RPBE gives B20 cobalt monosilicide (space group P2_13) (at 12 GPa) an atomic volume of 11 Å³/atom.
PET-OMat-S (machine-learned potential) predicts that HfZr2O6 (space group C2) has an atomic volume of 25 Å³/atom.
DFT-PBE predicts that zinc-blende ZnS (space group F-43m) has an atomic volume of 20 Å³/atom. When it is measured, the volume is 19.84 Å³/atom (diffraction).
DFT (r2SCAN) predicts that BaSrHf2O6 (space group P4/mmm) (P4/mmm order with 67% unlike pairs) has an atomic volume of 14 Å³/atom.
CHGNet 0.3.0 (machine-learned potential) predicts that Cu2ZnGeTe4 (space group I-42m) (-0.5% biaxial strain in the (001) plane) has an atomic volume of 28 Å³/atom.
DFT-PBE gives YScN2 (space group P4/mmm) (-3% uniaxial strain along [100]) an atomic volume of 13 Å³/atom.
DFT-PBE predicts that ZrTaW2N4 (space group P2/m) (at 2.5 GPa) has an atomic volume of 11 Å³/atom.
DFT-PBEsol gives Mg3Ti2O7 (space group Cmc21) (-1.2% biaxial strain in the (001) plane) an atomic volume of 10 Å³/atom.
PET-MAD-S 1.6 (machine-learned potential) predicts that ZnHgTe2 (space group P3m1) has an atomic volume of 32 Å³/atom.
DFT-PBEsol predicts that TaWCN (space group R3m) has an atomic volume of 11 Å³/atom.
SevenNet-0 (machine-learned potential) predicts that cobalt monogermanide (space group F-43m) has an atomic volume of 19 Å³/atom.
PET-OMat-S+D3(BJ) (machine-learned potential) gives ScInN2 (space group R-3m) (-0.75% biaxial strain in the (0001) plane) an atomic volume of 12 Å³/atom.